Computed values

## Nb5CrMn4 (space group P4/mmm, #123), (001) plane strained biaxially by -3%
DFT-PBEsol results
out-of-plane strain ε_⊥ for the (001) orientation: 2.117 %

## C4H12Br2CuN20 (space group P4nc, #104), constrained to the C4H12Cl2CuN20 lattice
r2SCAN+D3(BJ)-ATM results
net magnetic moment μ: 0.0 Bohr magnetons per atom

## BaGe3O4 (space group P-62c), on the lattice of BaSn3O4
r2SCAN+rVV10 results
direction-averaged hole mass m_h (harmonic mean): 1.076 m_e

## MnNi2In3 (space group P4/mmm, #123), P = 1.5 GPa
DFT-HSE06 results
net magnetic moment μ: 0.0 Bohr magnetons per atom

## YRh2P2 (space group P4/nmm, #129), +1% uniaxial strain parallel to [001]
DFT-r2SCAN results
average DOS within approximately ±0.2 eV of the Fermi level: 0.462 states/eV per atom
E_strain: 0.788 meV per atom
applied uniaxial stress (σ > 0 for tension): 1.630 GPa

## La2Pd4Si4ON (space group P4/mmm, #123)
MACE-MPA-0 (machine-learned potential) results
remark: without LO-TO splitting
highest optical phonon frequency at Γ: 851 cm⁻¹

## Sc3Te4 (space group I-43d, #220)
DFT-HSE06 results
average DOS within approximately ±0.4 eV of the Fermi level: 0.685 states/eV per atom

## In2CS (space group I-42d, #122)
WC results
direction-averaged hole mass m_h (harmonic mean): 0.157 m_e

## zinc-blende BeS (space group F-43m), +2% biaxial strain in the (001) plane
LDA (VWN) results
direction-averaged hole mass m_h (harmonic mean): 0.472 m_e

## NiCu3Ru5 (space group Imm2), -0.5% biaxial strain in the (001) plane
DFT-r2SCAN results
lattice constant a: 3.640 Å
b: 7.933 Å
unit-cell edge length c: 7.840 Å
D_calc: 11.07 g/cm³
mean NN distance: 2.570 Å
shortest center-to-vertex distance in the Ru coordination polyhedron: 2.566 Å

## C6H11NO5 (space group P1)
PBE0 results
computed lowest direct bandgap: 7.528 eV

## rhombohedral MoS2, shear strain of +2.25% between the [11-20] and [0001] directions
GFN1-xTB (tight binding) results
remark: doubtful: it relaxed to a cell whose proportions differ from the given one's by over 8%
direction-averaged hole mass m_h (harmonic mean): 0.990 m_e
E_strain: 0.256 meV per atom
shearing stress: 0.197 GPa
experiment: unstrained MoS2 (2H, P63/mmc): hole mass = 0.8 m_e (in the basal plane, 20 K, ARPES)

## ThFe2Si2 (space group I4/mmm), -3.6% uniaxial strain along [100], other dimensions held
r2SCAN+rVV10 results
average DOS within approximately ±0.2 eV of the Fermi level: 0.598 states/eV per atom

## AuIn2SnBi (space group P3m1, #156), (0001) biaxial strain, ε_∥ = +3%, ε_⊥ = 0
DFT-r2SCAN results
mean NN distance: 2.911 Å
shortest center-to-vertex distance in the Sn coordination polyhedron: 2.991 Å
distance from tin to the furthest atom in its first coordination sphere: 3.416 Å

## CoPd5 (space group R32, #155)
DFT (LDA) results
atomic volume: 14 Å³/atom

## Mn3Sn (space group Fm-3m, #225)
DFT-PBEsol results
remark: not the ground state
net magnetic moment μ: 1.7 Bohr magnetons per atom

## V2FeGaN (space group P4/mmm, #123)
DFT (LDA) results
average DOS within approximately ±0.2 eV of the Fermi level: 0.987 states/eV per atom
spin polarisation in the vicinity of the Fermi level: -2.89 %
maximum spin magnetic moment on a single atom: 1.433 μB

## KAuS2O8 (space group P-1)
DFT-PBEsol results
absorption edge at α = 10 μm⁻¹: 2.418 eV
power reflection coefficient at 589 nm: 18.18 %
index of refraction at 589 nm: 2.487
imaginary part of the refractive index at 589 nm: 0.016
index of refraction at 193 nm: 1.852
imaginary part of the refractive index at 193 nm: 0.111

## InCuSc2O4 (space group P-6m2, #187)
MACE-MPA-0 (machine-learned potential) results
remark: without LO-TO splitting
highest optical phonon frequency at Γ: 697 cm⁻¹

## TiCdMg2 (space group P4/mmm, #123)
DFT-HSE06 results
atomic volume: 20 Å³/atom

## UPSe (space group P4/nmm, #129)
rMS-RPBEl results
average DOS within approximately ±0.2 eV of the Fermi level: 1.838 states/eV per atom
spin polarisation in the vicinity of the Fermi level: 83.92 %
maximum spin magnetic moment on a single atom: 2.086 μB
experiment: ordered moment = 1.35 μB (for U, 4 K, neutron powder diffraction)

## C31H16Br2N9 (space group P-1, #2)
PET-OMAD-S+D3(BJ) (machine-learned potential) results
atomic volume: 12 Å³/atom
experiment: volume = 12.22 Å³/atom (293 K, diffraction)

## InAuSb (space group F-43m, #216)
DFT-r2SCAN results
D_calc: 9.494 g/cm³
mean NN distance: 2.909 Å
lattice constant a: 6.719 Å
mean bond length between the Au site and its 8 nearest neighbours: 2.909 Å

## MnRu3 (space group Pmmn), +2.4% biaxial strain in the (001) plane, other dimensions held
DFT-r2SCAN results
remark: doubtful
average DOS within approximately ±0.2 eV of the Fermi level: 0.770 states/eV per atom
spin polarisation in the vicinity of the Fermi level: 7.23 %
maximum spin magnetic moment on a single atom: 3.251 μB
E_strain: -128.8 meV per atom
average in-plane stress (tensile positive): 0.405 GPa